wurtzite HgTe (P63mc), -1.2% biaxial strain in the (11-20) plane
functional: BLYP
volume: 40 Å³ per atom
lab value: unstrained HgTe (F-43m): volume 33.85 Å³/atom (diffraction)

Al3PAs2 (Cc)
functional: GFN1-xTB (tight binding)
bulk modulus: 68 GPa

Ge2PBr, sheet, -1% biaxial strain in its plane
functional: LDA
remark: doubtful
mean electron mass: 0.32 electron masses

tetragonal ordered PbHf0.5Ti0.5O3 (P4/mmm)
functional: GGA-PBE
mean electron mass: 0.28 electron masses

orthorhombic NiPtIr2Si4 (Amm2), -1.2% (010) biaxial strain
functional: GGA-PBEsol
lattice constant a: 3.524 Å
lattice constant b: 5.996 Å
lattice constant c: 9.883 Å
density: 11.94 g/cm³
mean distance to the nearest neighbour: 2.379 Å
shortest distance from Ir to its first shell of neighbours: 2.429 Å

delafossite AlCuO2 (R-3m)
functional: PET-OMat-S (machine-learned potential)
volume: 10 Å³ per atom
lab value: volume 10.04 Å³/atom (diffraction)

rhombohedral ordered GaSe0.75S0.25 (R3m)
functional: PET-OMat-S+D3(BJ) (machine-learned potential)
remark: without LO-TO splitting
top optical phonon: 320 cm⁻¹
lab value: GaSe0.75S0.25 (alloy, P-6m2): highest zone-centre phonon 324.9 cm⁻¹ (300 K, Raman scattering)

hexagonal NbSiC2 (P6_3mc)
functional: GGA-PBE
remark: doubtful: it includes the strain energy of another functional's geometry
energy of formation: 0.1 eV per atom

rock-salt NaF (Fm-3m), -1% axial strain in the [110] direction
functional: LDA
volume: 11 Å³ per atom
lab value: unstrained NaF (Fm-3m): volume 12.44 Å³/atom (303 K, diffraction)

1T-HfSe2 (P-3m1)
functional: GW (G₀W₀@PBEsol)
computed band gap: 0.9 eV
lab value: band gap 1.31 eV (20 K, transmittance and thermoreflectance)

InAlO3 (R32), -0.5% biaxial strain in the (0001) plane
functional: PBE+D3(BJ)
computed smallest direct gap: 2.982 eV

cubic antiperovskite Ca3GeO (Pm-3m)
functional: SevenNet-0 (machine-learned potential)
volume: 21 Å³ per atom
lab value: volume 21.14 Å³/atom (diffraction)

tetragonal ordered Hf0.2Zr0.8O2 (I4/m), +0.5% (100) biaxial strain
functional: HSE
computed band gap: 4.9 eV

hexagonal CaKCO3F (P-6m2), -1.2% (0001) biaxial strain
functional: GGA-PBEsol
energy relative to the unstrained cell: 2.082 meV/atom
mean in-plane stress, positive in tension: -1.635 GPa

rhombohedral ordered MgS0.5Se0.5 (R-3m), +2.4% (11-20) biaxial strain
functional: GGA-PBE
computed band gap: 1.7 eV

HfMoTe4, sheet, +1.6% biaxial strain in its plane
functional: HSE
computed band gap: 0.0 eV

monoclinic VTaSe5 (Pm)
functional: r2SCAN+D3(BJ)-ATM
net moment: 0.1 μB per atom

hexagonal Mn2Th (P6_3/mmc), magnetic ordering: ferromagnetic
functional: r²SCAN
net moment: 1.5 μB per atom

CaMgSeTe (R3m)
functional: GGA-PBE
lowest optical phonon at the zone centre (negative if imaginary): 88.24 cm⁻¹

orthorhombic Zn4PtFeMn2 (Pmmm)
functional: GGA-PBE
net moment: 1.0 μB per atom

zinc-blende GaN (F-43m), at a pressure of 1.5 GPa
functional: GFN1-xTB (tight binding)
remark: without LO-TO splitting
top optical phonon: 419 cm⁻¹
lab value: GaN (F-43m) at ambient pressure: highest zone-centre phonon 552 cm⁻¹

cubic Pd3LaB (Pm-3m), at a pressure of 4 GPa
functional: PET-OMat-S (machine-learned potential)
volume: 17 Å³ per atom
lab value: Pd3LaB (Pm-3m) at ambient pressure: volume 15.13 Å³/atom (diffraction)

CuAu-ordered Ga0.5Al0.5N (P-4m2)
functional: HSE
remark: doubtful: the result may owe much to the strain of another method's geometry
computed band gap: 4.4 eV

monoclinic FeAg5Ge2O8 (C2)
functional: PBE+U
energy of formation: -1.1 eV per atom